Simulation summary

Compound, Symmetry, Case, expt., Theory, Remark, Theoretical Eg [eV]
tetragonal PbTiO3, P4mm, on the r2SCAN structure, -, LC-ωPBE, -, 8.04
BaLa2In2S7, Pbam, -, -, HSE06, -, 2.27
Pb7Bi4Se13, C2/m, on the r2SCAN+rVV10 structure, band gap = 0.29 eV (monoclinic), evGW0, -, 1.02
CaSiN2, Pbca, -, "optical gap = 4.16 eV (orthorhombic, approximate value, diffuse reflection spectrum)", r²SCANh, -, 4.75
AgNbO3, Pbcm, on the r2SCAN structure, "band gap = 2.8 eV (polycrystal, UV-vis absorption)", DD-r²SCANH with spin-orbit coupling, -, 3.40
argyrodite Ag8GeS6, -, -, "band gap = 1.39 eV (single crystal, photocurrent quantum yield spectra)", r²SCAN, -, 0.94
CsLu7S11, Cmce, on the r2SCAN+rVV10 structure, -, B3LYP, -, 3.21
Cu3PS4, Pmn21, -, -, r²SCANh, -, 2.19
HfGeO4, I4_1/a, -, -, r²SCAN0, -, 7.58
RbBa2P5O15, Pc, on the r2SCAN structure, -, PBEsol with ACBN0's U's, -, 7.64
cubic Fe3O4, -, -, -, vdW-DF2, -, 0.00
Pr3Ga3Ge2O10S3, P-62c, on the r2SCAN structure, -, LAK, 4f levels left out, 4.01
bcc Cr, -, -, "band gap = 0 eV (bcc, a metal, no gap)", HSE06, -, 0.00
MoI2, Cmce, -, -, r²SCAN0, -, 3.51
Ba6BiB3S12, P2_1/c, -, -, PBE0, -, 4.21
LiCu3TiS4, P-43m, on the r2SCAN structure, "band gap = 2.23 eV (powder, diffuse reflectance)", HSE06, -, 2.57
Fe2MnGa, Fm-3m, -, -, B3LYP, -, 0.00
RbCuZrSe3, Cmcm, -, band gap = 0.95 eV (diffuse reflectance), r²SCANh, -, 1.05
chalcopyrite LiGaTe2, I-42d, -, band gap = 2.31 eV (chalcopyrite), "HSE06, corrected for spin-orbit coupling", -, 2.22
FeCr2O4, Fd-3m, -, "FeCr2O4 (Fddd): band gap = 2.5 eV (single crystal, 10 K, optical conductivity onset from reflectivity)", AM05, -, 0.00
NaCl-type YbS, -, on the r2SCAN structure, band gap = 1.1 eV, HISS, -, 1.13
Pb4V2O4(Se2O5)(SeO3)4, Fdd2, on the r2SCAN structure, -, B3LYP, -, 3.92
antifluorite Li2O, -, -, band gap = 8.0 eV (single crystal), AM05, -, 4.92
corundum-type Ti2O3, R-3c, -, "band gap = 0.1 eV (α, approximate value)", r²SCAN0, -, 2.77
NaCl-type YbSe, -, -, optical gap = 1.5 eV (optical absorption), r²SCANh, -, 0.35
antifluorite Mg2Ge, -, -, band gap = 0.55 eV (cubic), rVV10, -, 0.24
CsBa2SnS4Cl, P2_1/c, -, "CsBa2SnS4Cl (α, monoclinic): band gap = 2.6 eV", HSE06, -, 3.77
antifluorite Na2Se, -, -, -, r²SCANh, -, 3.18
TbVO4, I41/amd, -, -, r²SCANh, 4f levels left out, 4.26
BaV2O5(SeO3), Pnma, -, "band gap = 2.13 eV (powder, UV-vis diffuse reflectance)", LDA, -, 1.85
Ruddlesden–Popper Sr3Ti2O7, -, on the r2SCAN structure, band gap = 3.2 eV (layered perovskite), HISS, -, 4.17
wurtzite MgTe, -, -, "band gap = 3.49 eV (β, wurtzite, direct)", r²SCAN, -, 3.13